DFT results

LaYBr₃Cl₃ (P3, trigonal) (2/2 SL) was studied in PBEsol, where its volume equals 27 Å³ per atom.
WGaB (Cmcm, orthorhombic) was studied in PET-MAD-S 1.6 (machine-learned potential), where its volume equals 11 Å³ per atom.
ZnCdSeTe (P3m1) (1 + 1 superlattice) was studied in PET-OMat-S (machine-learned potential), where its volume equals 30 Å³ per atom.
Within SevenNet-l3i5 (machine-learned potential), HfSiO4 (Cmmm) is found to have a volume of 10 Å³ per atom. Measurements on HfSiO4 (I41/amd) find a volume of 10.73 Å³/atom (diffraction).
Li₂BiSbS₄ (P4/mmm, tetragonal) (1/1 SL) was studied in PBE+D3(BJ), where its volume equals 20 Å³ per atom.
NbWS₄ (P-6m2, hexagonal) was studied in PBE+D3(BJ), where its volume equals 18 Å³ per atom.
vacancy-ordered double perovskite Rb₂SnCl₆ (Fm-3m, cubic) was studied in PET-OMat-S (machine-learned potential), where its volume equals 32 Å³ per atom. Experiment gives it a volume of 28.94 Å³/atom (diffraction).
M-type LuTaO₄ (C2/c, monoclinic) was studied in PBE, where its volume equals 12 Å³ per atom. As measured, LuTaO4 (P2/c) has a volume of 11.92 Å³/atom (diffraction).
Ag₂PdSn (Pmn2₁, orthorhombic) was studied in PBEsol, where its volume equals 17 Å³ per atom.
TaNb₃C₄ (Pmm2, orthorhombic) was studied in PBE, where its volume equals 11 Å³ per atom.
Na₂Bi₂S₃Te (Cm, monoclinic) was studied in LDA, where its volume equals 25 Å³ per atom.
Within GFN1-xTB (tight binding), SnSiGe₂ (P3m1, trigonal) is found to have a volume of 26 Å³ per atom.